First-principles data

formula & symmetry & functional & result & experiment \\
\hline
SnV3S6 & P6322 & r²SCAN & band centre from the Fermi level (filled shells, S 3p) -3.77 eV & - \\
Ba$_{20}$Ru$_{11}$IrO$_{48}$ & Pm, monoclinic & r²SCAN & effective density of valence states at 300 K 3.5e+20 per cm³; distance to the next valence band of its spin 0.01 eV; distance to the valence top of the other spin 0.01 eV & - \\
weberite-type Y$_{3}$TaO$_{7}$ & C222$_{1}$, orthorhombic & r²SCAN & distance to the next valence band 0.08 eV & - \\
Sr$_{4}$AuIn & Pnma, orthorhombic & r²SCAN & states at the Fermi level 0.67 per eV per atom & - \\
TaGa2Al & I4/mmm & r²SCAN & shear modulus 101 GPa; Young's modulus 245 GPa; Poisson ratio 0.21; density 9.33 g/cm³; hydrostatic bulk modulus 141 GPa; universal anisotropy index 0.07 & - \\
NbNi$_{2}$Pd & Pmmn, orthorhombic & r²SCAN & absorption of a small sphere in water (400 to 700 nm) 7.7 μm²/μm³; absorption of a small sphere in water (700 to 1350 nm) 3.1 μm²/μm³ & - \\
orthorhombic Ca2CeH8 & #71 & r²SCAN & electrons per atom (filled shells, Ce 5d) 2.6; band centre from the valence band top (filled shells, Ce 5d) -2.34 eV; electrons per atom (filled shells, Ce 4f) 0.9; band centre from the valence band top (filled shells, Ce 4f) -0.80 eV; electrons per atom (filled shells, H 1s) 1.3; band centre from the valence band top (filled shells, H 1s) -2.23 eV & - \\
Sr$_{13}$Pt$_{2}$ & P$\bar{1}$, triclinic & r²SCAN & bulk modulus 14 GPa & - \\
TiNi$_{9}$Sb$_{2}$ & P4/mmm, tetragonal & r²SCAN & permittivity at 633 nm (ε1) -6.2; permittivity at 633 nm (ε2) 24 & - \\
CaMnCoGe$_{2}$ & I$\bar{4}$m2, tetragonal & r²SCAN & volume 17.3 Å³/atom & - \\
Cs$_{3}$Br$_{3}$F & C2/m, monoclinic & r2SCAN+rVV10 & nearest neighbours (Br–Br) 2.37 Å; nearest neighbours (Cs–F) 2.74 Å; nearest neighbours (Cs–Br) 3.53 Å & - \\
Zr$_{3}$Ir & Cmcm, orthorhombic & r²SCAN & volume 21.2 Å³/atom & Zr3Ir (I-42m): volume = 20.59 Å³/atom (diffraction) \\
Sc$_{2}$Ni$_{21}$B$_{6}$ & Fm$\bar{3}$m, cubic & r²SCAN & absorption of a small sphere in water (400 to 700 nm) 17 μm²/μm³; absorption of a small sphere in water (700 to 1350 nm) 4.9 μm²/μm³ & - \\
La$_{2}$PS & R$\bar{3}$m, rhombohedral & r2SCAN+rVV10 & mean Bader basin volume (La) 22.4 Å³; mean Bader basin volume (P) 31.6 Å³; mean Bader basin volume (S) 29.4 Å³ & - \\
CrMnPtZn & F$\bar{4}$3m, cubic & r²SCAN & colour CIELAB (L*) 73; colour CIELAB (a*) 1; colour CIELAB (b*) 0.00; colour CIELAB (C*) 1 & - \\
Ba$_{2}$CaMg$_{3}$Sn$_{4}$ & P$\bar{4}$m2, tetragonal & r²SCAN & interband ε2 (3 eV) 15; interband ε2 (5 eV) 4.4 & - \\
VFeRuAl & F$\bar{4}$3m, cubic & r²SCAN & interband ε2 (0.5 eV) 0.44; interband ε2 (0.75 eV) 1.8; interband ε2 (1 eV) 6.2; interband ε2 (1.25 eV) 14; interband ε2 (1.5 eV) 24; interband ε2 (2 eV) 59 & - \\
LaPt$_{3}$As & P4/nmm, tetragonal & r²SCAN & field gradient Vzz (La) 0.25 ×10²¹ V/m²; field gradient's asymmetry (La) 0.00; quadrupole coupling size (La) 1.24 MHz; highest NQR line (La) 0.265 MHz; field gradient Vzz (As) 2.27 ×10²¹ V/m²; field gradient's asymmetry (As) 0.00 & - \\
Ni8In2Sb & C2/m & r²SCAN & colour CIELAB (L*) 78; colour CIELAB (a*) 1; colour CIELAB (b*) 10; colour CIELAB (C*) 10 & - \\
YZr$_{3}$ & Pmmn, orthorhombic & r²SCAN & electrons per atom (filled shells, Y 4d) 2.2; band centre from the Fermi level (filled shells, Y 4d) -1.31 eV; electrons per atom (filled shells, Zr 4d) 3.0; band centre from the Fermi level (filled shells, Zr 4d) -1.18 eV & - \\
BaMgAl2Sn & Imm2 & r²SCAN & reflectance (450 nm) 58 %; reflectance (550 nm) 55 %; reflectance (633 nm) 52 %; reflectance (650 nm) 52 % & - \\
CaMo$_{2}$O$_{4}$ & Cm, monoclinic & r2SCAN+U & nearest neighbours (Mo–O) 2.10 Å; nearest neighbours (Ca–O) 2.21 Å & - \\
ScNiGaN & P4/nmm, tetragonal & r²SCAN & shear modulus 60.3 GPa; Young's modulus 160 GPa; Poisson ratio 0.32; density 6.02 g/cm³; hydrostatic bulk modulus 150 GPa; universal anisotropy index 0.58 & - \\
Li$_{4}$MnU$_{3}$Se$_{8}$ & R$\bar{3}$m, rhombohedral & r²SCAN & states at Fermi level with spin-orbit coupling 0.21 per eV per atom & - \\